First-principles data

[anisotropic Eliashberg theory in PBEsol] RhAcH3 (Pm-3m): anisotropic Eliashberg T_c = 3.5 K
[anisotropic Eliashberg theory in PBEsol] BeTcSc2 (Fm-3m): anisotropic Eliashberg T_c = 2.7 K
[anisotropic Eliashberg theory in PBEsol] MoLiSiAs (P4/nmm): anisotropic Eliashberg T_c = 0.0 K
[anisotropic Eliashberg theory in PBEsol] ZnLi2Ge (P63/mmc): anisotropic Eliashberg T_c = 0.0 K
[anisotropic Eliashberg theory in PBEsol] full-Heusler SnPd2Lu: anisotropic Eliashberg T_c = 2.4 K [measured: superconducting temperature = 3.05 K (by transport measurements)]
[anisotropic Eliashberg theory in PBEsol] Ru2KAs2 (I4/mmm): anisotropic Eliashberg T_c = 0.0 K
[anisotropic Eliashberg theory in PBEsol] 1T-TiSe2 (P-3m1): anisotropic Eliashberg T_c = 2.0 K
[anisotropic Eliashberg theory in PBEsol] BiLa2Te (R-3m): anisotropic Eliashberg T_c = 0.0 K
[anisotropic Eliashberg theory in PBEsol] In3Ti2Li (P4/mmm): anisotropic Eliashberg T_c = 0.0 K
[anisotropic Eliashberg theory in PBEsol] Th2Tc3Ga (Cmcm): anisotropic Eliashberg T_c = 6.7 K
[anisotropic Eliashberg theory in PBEsol] Al3Re2Ge (P4mm): anisotropic Eliashberg T_c = 11.5 K
[anisotropic Eliashberg theory in PBEsol] BiTlMgH (P4/nmm): anisotropic Eliashberg T_c = 3.2 K
[anisotropic Eliashberg theory in PBEsol] Ga3InTlCu (P4/nmm): anisotropic Eliashberg T_c = 2.2 K
[anisotropic Eliashberg theory in PBEsol] CaOs2Si2 (I4/mmm): anisotropic Eliashberg T_c = 0.0 K
[anisotropic Eliashberg theory in PBEsol] InPtLa (P-62m): anisotropic Eliashberg T_c = 0.5 K
[anisotropic Eliashberg theory in PBEsol] IrMg2H6 (Fm-3m): anisotropic Eliashberg T_c = 100.8 K
[anisotropic Eliashberg theory in PBEsol] rock-salt ThGe: anisotropic Eliashberg T_c = 0.0 K
[anisotropic Eliashberg theory in PBEsol] LaOs2Al2B (P4/mmm): anisotropic Eliashberg T_c = 0.0 K
[anisotropic Eliashberg theory in PBEsol] PtTeSe (P3m1): anisotropic Eliashberg T_c = 0.0 K
[anisotropic Eliashberg theory in PBEsol] MoScC2 (R-3m): anisotropic Eliashberg T_c = 14.8 K
[anisotropic Eliashberg theory in PBEsol] RuH (Fm-3m): anisotropic Eliashberg T_c = 2.4 K
[anisotropic Eliashberg theory in PBEsol] L12 Rh3Zr: anisotropic Eliashberg T_c = 0.3 K
[anisotropic Eliashberg theory in PBEsol] RhZr2H2 (I4/mmm): anisotropic Eliashberg T_c = 3.8 K
[anisotropic Eliashberg theory in PBEsol] Rh3HgInS2 (R-3m): anisotropic Eliashberg T_c = 0.5 K